DFT results

evGW0@r²SCAN run on In2Al3P4Sb in Cm finished: calculated smallest direct gap = 2.204 eV
HSE06 run on Ge2S3 in R-3, -2% uniaxial strain along [0001] finished: calculated smallest direct gap = 0.966 eV
HSE06 run on RbSbO2 in C2/c, on the lattice of CsSbO2 finished: calculated smallest direct gap = 3.286 eV
HSE06+D3(BJ) run on ZnN6 in P21/c, -0.75% uniaxial strain along [010] finished: calculated smallest direct gap = 5.392 eV
LDA run on Fr2BaSrF6 in Fm-3m, +2% biaxial strain in the (111) plane finished: calculated smallest direct gap = 5.181 eV
HSE06 run on CdGa2O4 in Fd-3m, on the lattice of ZnGa2O4 finished: calculated smallest direct gap = 4.147 eV; vs lab value: unstrained CdGa2O4 (Fd-3m): band gap 3.5 eV (powder, diffuse reflectance)
SOGGA11-X run on ordered AlP0.5Sb0.5 in R3m finished: calculated smallest direct gap = 2.728 eV
HSE06 run on scheelite-type HfSiO4 in I41/a, -2.4% biaxial strain in the (110) plane finished: calculated smallest direct gap = 6.849 eV
vdW-DF-cx run on MgCdZn3Se5 in R3m, on the lattice of MgCdZn3S5 finished: calculated smallest direct gap = 1.304 eV
LDA run on KAlSeTe in I212121 finished: calculated smallest direct gap = 2.377 eV
HSE06 run on YNbSe4 in C2/c, +2% biaxial strain in the (010) plane, other dimensions held finished: calculated smallest direct gap = 0.770 eV, energy relative to the unstrained cell = 9.863 meV/atom, mean in-plane stress, positive in tension = 3.063 GPa
PBEsol run on In4AlPAs4 in Imm2, +1% uniaxial strain along [100] (remark: doubtful: the gap is so narrow that the bands may be crossed or inverted) finished: calculated smallest direct gap = 0.141 eV